Calculated properties

At the rigid-ion Morse (force field) level, monoclinic ordered Mg₀.₂₅Zn₀.₇₅O (Cc) (-1% isotropic strain within the (001) plane) shows a volume of 11.6 Å³ per atom. When unstrained AgP2 (P21/c) is measured, the volume is 18.76 Å³/atom (diffraction). At the PBEsol level, monoclinic AgP₂ (P2₁/c) (+1% isotropic strain within the (001) plane) shows a volume of 18.4 Å³ per atom. At the MACE-MPA-0+D3(BJ) (machine-learned potential) level, Pd3Nb2Se8 (Pbam) (-3.6% biaxial strain in the (010) plane) shows a volume of 21.1 Å³ per atom. At the MACE-MPA-0 (machine-learned potential) level, trigonal FeCoPd (P3m1) (under uniaxial strain of +2% in the [0001] direction) shows a volume of 13.2 Å³ per atom. At the r2SCAN level, cubic SrB₆ (Pm3̄m) shows a volume of 10.5 Å³ per atom. At the r2SCAN level, rhombohedral Ta₂Nb₂WC₅ (R3̄m) (+2% isotropic strain within the (0001) plane) shows a volume of 11.4 Å³ per atom. At the PBE level, cubic RuSi₂ (Fm3̄m) shows a volume of 15.2 Å³ per atom. At the PBEsol level, tetragonal ordered Cd₀.₅Hg₀.₅S (P4̄m2) shows a volume of 25.2 Å³ per atom.